Task: estimate the DFT-PBE result for SnSi2C3 [Cm] (+1.5% biaxial strain in the (001) plane, other dimensions held).
Answer: harmonic average of the effective mass of holes over crystal directions 0.434 mₑ, E(ε) − E(0) 7.667 meV per atom and mean in-plane stress (negative in compression) 6.395 GPa

Task: estimate the DFT-PBEsol result for LiInPI [R3m].
Answer: cell length a 4.058 angstrom, length of lattice vector c 20.51 angstrom, crystal density 4.762 g/cc, mean nearest-neighbour (NN) spacing 2.699 angstrom, shortest P–neighbor distance in the first coordination shell 2.531 angstrom and longest P bond length in the first coordination shell 2.531 angstrom

Q: What does RPBE give for NbMoN2 [P-6m2]?
A: The volume is 10.7 Å³ per atom.

Q: What does DFT-PBEsol give for InTaO2 [R-3m] (at 5 GPa)?
A: The cell length a is 2.936 angstrom, the length of lattice vector c is 21.75 angstrom, the crystal density is 10.06 g/cc, the mean nearest-neighbour (NN) spacing is 2.308 angstrom, the shortest In–neighbor distance in the first coordination shell is 2.919 angstrom and the longest In bond length in the first coordination shell is 2.936 angstrom.

Task: estimate the DFT-PBEsol result for PtNiSi2 [Pm] (sheared by +1.5% between the [100] and [010] axes).
Answer: density of electronic states g(E) within roughly 0.4 eV on either side of the Fermi level 0.234 states/eV per atom, E(ε) − E(0) 0.965 meV per atom and shear stress 1.609 GPa

Q: What does DFT-PBE give for GeSiN2O [Cc] (+1% isotropic strain within the (100) plane)?
A: The volume is 13.4 Å³ per atom.

Task: estimate the rev-vdW-DF2 result for CuMnSeTe [Fmm2] (remark: not the ground state).
Answer: E_form -0.15 eV atom⁻¹

Task: estimate the SevenNet-0 (machine-learned potential) result for ordered Sr0.5Ca0.5TaO3 [P4/mmm].
Answer: lowest zone-centre optic mode frequency (negative when imaginary) -81.80 cm-1

Task: estimate the WC result for SnSe [Pm-3m] (remark: doubtful: it includes the strain energy of another functional's geometry).
Answer: energy difference ΔE vs. the rock salt (B1) structure 203.2 meV per atom

Q: What does DFT-PBEsol give for Zn2SeTe [P3m1] (remark: without LO-TO splitting)?
A: The highest optical phonon frequency at Γ is 212 cm-1.

Task: estimate the GFN1-xTB (tight binding) result for Ge2Si [Imma].
Answer: volume 23.5 Å³ per atom

Q: What does CHGNet 0.3.0 (machine-learned potential) give for Ba2BiVO6 [P4/mmm]?
A: The elastic tensor component C44 is 35.77 GPa, the ν_VRH is 0.291, the v_L (polycrystal) is 5.024 km s⁻¹, the speed of sound (shear waves, polycrystal) is 2.726 km s⁻¹ and the elastic Debye temperature θ_D is 364.7 K.

Q: What does DFT-PBEsol give for Sc2InN3 [P-3m1]?
A: The harmonic average of the effective mass of holes over crystal directions is 0.396 mₑ.

Task: estimate the DFT-HSE06 result for ordered Ga0.25Al0.75Sb [Pmm2].
Answer: calculated E_g 0.00 eV

Q: What does DFT-PBE give for rhombohedral Al4C3 (+4.5% isotropic strain within the (11-20) plane)?
A: The E(ε) − E(0) is 47.46 meV per atom and the mean in-plane stress (negative in compression) is 13.59 GPa.

Q: What does r2SCAN+rVV10 give for NbSnReWS8 [Pmm2]?
A: The density of electronic states g(E) within roughly 0.4 eV on either side of the Fermi level is 0.324 states/eV per atom.

Task: estimate the PET-MAD-S 1.6 (machine-learned potential) result for In2AlNAs2 [Imm2] (sheared by +2.4% between the [001] and [010] axes).
Answer: E(ε) − E(0) 1.784 meV per atom and shear stress 1.075 GPa

Task: estimate the DFT (LDA) result for Al7Ga2P3As6 [Cm] (uniaxial [100] strain of -3%).
Answer: harmonic average of the effective mass of holes over crystal directions 0.231 mₑ

Q: What does MACE-MPA-0 (machine-learned potential) give for BaMnS3 [P63/mmc]?
A: The E_form is -1.21 eV atom⁻¹.

Q: What does DFT-PBEsol give for Na2Mg2CS [P4mm] (-0.75% isotropic strain within the (001) plane)?
A: The CBM effective mass is 0.17 mₑ.

Q: What does mBJ give for ordered MgSn0.5Si0.5As2 [I-4] (-3% biaxial (110) strain at constant perpendicular cell length)?
A: The calculated E_g is 1.85 eV.

Q: What does DFT-PBEsol give for VO2 [P42/mnm] (on the lattice of NbO2)?
A: The magnetization M is 0.33 μ_B/atom.

Task: estimate the DFT-PBEsol result for Hg3S2Te [I-4m2] (on the lattice of Cd3S2Te).
Answer: calculated E_g 0.00 eV

Task: estimate the PET-MAD-S 1.6 (machine-learned potential) result for Li2Si2O5 [Ccc2].
Answer: volume 11.2 Å³ per atom
When it is measured, the volume is 11.23 Å³/atom (293 K, diffraction).

Task: estimate the GFN1-xTB (tight binding) result for Si2GeSn [P3m1] (-0.75% uniaxial strain along [1-100]) (remark: without LO-TO splitting).
Answer: highest optical phonon frequency at Γ 440 cm-1

Task: estimate the rev-vdW-DF2 result for SiC [P63/mmc].
Answer: density of electronic states g(E) within roughly 0.2 eV on either side of the Fermi level 0.121 states/eV per atom and E − E(R-3m) 153.4 meV per atom

Task: estimate the TPSS result for FeMn2CSi [P4/mmm].
Answer: density of electronic states g(E) within roughly 0.2 eV on either side of the Fermi level 0.766 states/eV per atom, electron spin polarization in an energy window around E_F -29.93 % and maximum spin magnetic moment on a single atom 1.089 Bohr magnetons

Task: estimate the DFT-r2SCAN result for Pt4GeSi [C2/m] (remark: doubtful: it includes the strain energy of another functional's geometry).
Answer: E_form -0.60 eV atom⁻¹

Task: estimate the GLLB-SC result for PbCdS2 [P3m1] (at 1 GPa).
Answer: CBM effective mass 0.46 mₑ

Task: estimate the SevenNet-0 (machine-learned potential) result for Hf3SiO8 [Immm] (+0.8% uniaxial strain along [010]).
Answer: E(ε) − E(0) 0.868 meV per atom and uniaxial normal stress (compression negative) 3.001 GPa

Task: estimate the MACE-MPA-0 (machine-learned potential) result for α-Sn2P2O7 [P21/c].
Answer: volume 16.5 Å³ per atom
In experiments on Sn2P2O7 (P-1), the volume is 15.01 Å³/atom (93 K, diffraction).

Task: estimate the DFT (LDA) result for MoCr2Ge6 [C222] (remark: doubtful: it includes the strain energy of another functional's geometry).
Answer: E_form 0.01 eV atom⁻¹